Calculated properties

At the PBEsol+U level, the (001) surface of rutile VO2 (P42/mnm) (7.0 Å film) shows a largest spin moment on one atom of 1.327 μB.

At the r²SCAN level, a neutral gallium antisite on the arsenic site (GaAs) (site 3 of 3) in Ga₂Al₂PAs₃ (P1) (simulation box of 32 atoms) shows a largest spin moment on one atom of 0.261 μB.

At the GGA-PBEsol level, a slab model of the (001) surface of MgMnGe (approximately 13 Å thick) shows a largest spin moment on one atom of 2.061 μB.

According to GGA-PBEsol, a neutral silicon-site vacancy (VSi) (site 2 of 2) in α-silicon nitride (simulation box of 28 atoms) (remark: doubtful) has a largest spin moment on one atom of 0.592 μB.

At the HSE06 level, CrSiTe3 (R-3) shows a largest spin moment on one atom of 3.428 μB. Experimentally, it has an ordered moment of 2.86 μB (layered rhombohedral, single crystal, for Cr, 2 K, dc magnetization).

At the r²SCAN level, copper aluminate spinel shows a largest spin moment on one atom of 0.666 μB.

According to rev-vdW-DF2, an isolated sheet of iron phosphorus trisulfide (C2/m) (2 monolayers) has a largest spin moment on one atom of 3.125 μB.

At the r²SCAN level, a neutral Al vacancy in ScBi2AlO6 (R3) (40-atom cell) shows a largest spin moment on one atom of 0.052 μB.

According to r²SCAN, ZrVF6 (I4/mmm) has a largest spin moment on one atom of 2.167 μB.

At the GGA-PBE level, Mn₂VPO₇ (Cm) shows a largest spin moment on one atom of 3.900 μB and an energy of mixing from Mn2V2O7 and Mn2P2O7 in the C2/m structure of -16.32 meV/atom.

According to WC, H4CoO2Cl2 (C2/m) has a largest spin moment on one atom of 2.490 μB. In the lab, it shows an ordered moment of 3.3 μB (single crystal, for Co, neutron diffraction).

According to GGA-PBE, the (100) surface of TiVO4 (Cmmm) (6.4 Å film) has a largest spin moment on one atom of 0.940 μB.

According to PW91, a carbon-for-nitrogen substitution (CN) in wurtzite aluminum nitride (1/18 substitution) has a largest spin moment on one atom of 0.431 μB.

At the GGA-PBE level, LaSc₂RuO₆ (R3) shows a largest spin moment on one atom of 0.863 μB.

At the WC level, TiBiSc₂O₆ (R3) shows a largest spin moment on one atom of 0.202 μB.

According to r²SCAN, a neutral Fe-on-S antisite in FeAsS (P21/c) (36-atom cell) has a largest spin moment on one atom of 2.665 μB.

According to r²SCAN, europium monoxide (Fm3̄m) has a largest spin moment on one atom of 6.656 μB. As measured, it has an ordered moment of 6.9 μB (rock salt, for Eu).

At the HSE03 level, a tin-for-arsenic substitution (SnAs) in KHgAs (P6₃/mmc) (5.56% Sn-doped) shows a largest spin moment on one atom of 0.084 μB.

According to GGA-PBE, a neutral gallium-site vacancy (VGa) (site 2 of 2) in InGaAlN₃ (Cm) (simulation box of 36 atoms) has a largest spin moment on one atom of 0.435 μB.

At the GGA-PBE level, the (11-20) surface of CsVBr3 (P63/mmc) (11.2 Å film) (remark: not the ground state) shows a largest spin moment on one atom of 2.702 μB.

At the r²SCAN level, an isolated sheet of MnPtS₄ (P2/m) (2 monolayers) shows a largest spin moment on one atom of 3.180 μB.

At the PW91 level, rhombohedral BiFeO3 (R3c) shows a largest spin moment on one atom of 3.813 μB. In the lab, it shows an ordered moment of 4.11 μB (rhombohedrally distorted perovskite, single crystal, for Fe).

At the GGA-PBEsol level, La₂TiBiO₆ (R3) shows a largest spin moment on one atom of 0.107 μB.

At the PBEsol+U level, HfTi₂VO₈ (Pm) shows a largest spin moment on one atom of 0.999 μB.

According to optB88-vdW, the (101̄0) surface plane of delafossite silver chromite (R3̄m) (4.4 Å slab) (remark: not the ground state) has a largest spin moment on one atom of 3.839 μB.

At the PBEsol+U level, LiCuPO4 (P-1) shows a largest spin moment on one atom of 0.691 μB.

At the GGA-PBEsol level, an isolated sheet of FeNiCr₂O₈ (remark: doubtful) shows a largest spin moment on one atom of 1.947 μB.

According to PBE+D4, a nitrogen-for-oxygen substitution (NO) in RbTlO (P4/nmm) (1/8 substitution) has a largest spin moment on one atom of 0.796 μB.

At the GGA-PBE level, an isolated sheet of CdMnBr₂Cl₂ shows a largest spin moment on one atom of 4.330 μB.

At the GGA-PBE level, the (100) surface plane of chromium tantalate (Cmmm) (9.8 Å slab) shows a largest spin moment on one atom of 3.071 μB.

At the PBE+D3(BJ) level, an isolated sheet of CdCl2-type nickel iodide (4 monolayers) (remark: not the ground state) shows a largest spin moment on one atom of 1.229 μB.

According to LDA, a neutral aluminum antisite on the arsenic site (AlAs) (next to 1 Al and 3 Ga) in Ga₂AlAs₃ (P2₁) (simulation box of 24 atoms) has a largest spin moment on one atom of 0.000 μB.